cubic LaO in Fm-3m, No. 225, same cell size and shape as CeO
functional: DFT-PBEsol
mean Fermi velocity: 7.962 10⁵ m/s
shear modulus (Hill average): 82.90 GPa
Young's modulus (Hill average): 221.1 GPa
elastic constant C11: 451.0 GPa
elastic constant C12: 107.0 GPa
elastic constant C44: 48.42 GPa

orthorhombic W2MoO9 in Cmmm, No. 65, -4.5% (010) biaxial strain
functional: DFT-PBEsol
lattice constant a: 7.074 Å
lattice constant b: 12.99 Å
lattice constant c: 3.631 Å
density: 6.046 g/cm³
mean distance to the nearest neighbour: 1.849 Å
shortest distance from O to its first shell of neighbours: 1.816 Å

tetragonal ZnGaAlSe4 in I-4, No. 82, external pressure of 0.5 GPa
functional: HSE06@PBE
calculated band gap: 2.9 eV

WMo2ReS8 in Pmm2, -0.75% uniaxial strain along [001]
functional: PBE+D3(BJ)
longest distance from S to its first shell of neighbours: 2.431 Å
mean transverse strain: 0.136 %

VPt2S6, freestanding sheet
functional: DFT-PBE
calculated band gap: 0.0 eV

wurtzite ZnO, +0.75% strain applied along the [11-20] axis
functional: PBE+D3
volume: 12 Å³/atom
experiment: unstrained ZnO (P63mc): volume 11.90 Å³/atom (298 K, diffraction)

hexagonal AsF5 in P63/mmc, No. 194
functional: optB88-vdW
volume: 13 Å³/atom
experiment: volume 15.42 Å³/atom (diffraction)

4H-SiC, -1% (0001) biaxial strain
functional: DFT (LDA)
volume: 10 Å³/atom
experiment: unstrained SiC (R3m): volume 10.33 Å³/atom (diffraction)

monoclinic Co2Al9 in P21/c, No. 14, same cell size and shape as Ir2Al9
functional: DFT-PBE
density of states within about 0.4 eV of the Fermi level: 0.301 states/eV per atom

orthorhombic LaAlO3 in Imma, No. 74, external pressure of 1.5 GPa
functional: DFT-PBEsol
longest distance from Al to its first shell of neighbours: 1.894 Å
change in volume: -0.746 %

cubic MgLi2 in Fd-3m, No. 227
functional: DFT-r2SCAN
volume: 20 Å³/atom

trigonal W2Zr2Se7Te in P3m1, No. 156
functional: r2SCAN+rVV10
remark: doubtful: it includes the strain energy of another functional's geometry
formation energy: -0.9 eV/atom

hexagonal Zr2Mo2C3Si in P63mc, No. 186, -1% strain applied along the [0001] axis
functional: DFT-r2SCAN
density of states within about 0.4 eV of the Fermi level: 0.354 states/eV per atom
energy relative to the unstrained cell: 1.205 meV/atom
uniaxial stress, positive in tension: -2.799 GPa

TaVO5 in I4mm, on the lattice of TaNbO5
functional: DFT (LDA)
remark: doubtful: the gap is so narrow that the bands may be crossed or inverted
calculated band gap: 0.0 eV

tetragonal SrPbHfTiO6 in I-4, No. 82, +1% (100) biaxial strain
functional: DFT-PBEsol
hole mass (harmonic mean over directions): 1.095 m_e
energy relative to the unstrained cell: 2.233 meV/atom
mean in-plane stress, positive in tension: 2.842 GPa

rhombohedral Zn3InGaO6 in R3m, No. 160, +3% strain applied along the [0001] axis
functional: MACE-MPA-0 (machine-learned potential)
energy relative to the unstrained cell: 5.731 meV/atom
uniaxial stress, positive in tension: 5.045 GPa

cubic ScFeS3 in Pm-3m, No. 221
functional: DFT-r2SCAN
density of states within about 0.2 eV of the Fermi level: 0.719 states/eV per atom
spin polarisation near the Fermi level: -70.35 %
largest spin moment on one atom: 2.592 μB

rhombohedral K6NbVSe8 in R3, No. 146
functional: DFT-PBEsol
calculated smallest direct gap: 1.278 eV

AlB5P6 in Amm2, at 1.5 GPa
functional: rev-vdW-DF2
calculated band gap: 0.0 eV

La2FeCoSi2 in P-4m2, -0.5% biaxial strain in the (100) plane
functional: DFT (LDA)
calculated band gap: 0.0 eV

orthorhombic MnFePt2 in Pmmm, No. 47, +1.6% strain applied along the [010] axis
functional: MACE-MPA-0 (machine-learned potential)
volume: 14 Å³/atom

zincblende CdS in F-43m, No. 216
functional: DFT-PBE
Poisson's ratio (Hill average): 0.354
longitudinal speed of sound in a polycrystal: 4.093 km/s
transverse speed of sound in a polycrystal: 1.946 km/s
elastic Debye temperature: 219.9 K
experiment: CdS (P63mc): Poisson's ratio 0.364 (isotropic average of measured elastic constants), longitudinal speed of sound 4.5 km/s (single crystal, 300 K, piezoelectrically active mode), transverse speed of sound 1.79 km/s, Debye temperature 215 K (from elastic constants, low-temperature limit, T = 0)

CrI2 in P21, +1.5% biaxial strain in the (010) plane
functional: r2SCAN+D3(BJ)
largest spin moment on one atom: 3.820 μB
energy relative to the unstrained cell: 2.420 meV/atom
mean in-plane stress, positive in tension: 0.777 GPa
experiment: unstrained CrI2 (Cmc21): ordered moment 2.95 μB (for Cr, 8 K, time-of-flight neutron powder diffraction)

trigonal AgGaOS in P3m1, No. 156, external pressure of 7.5 GPa
functional: DFT-PBEsol
calculated band gap: 0.0 eV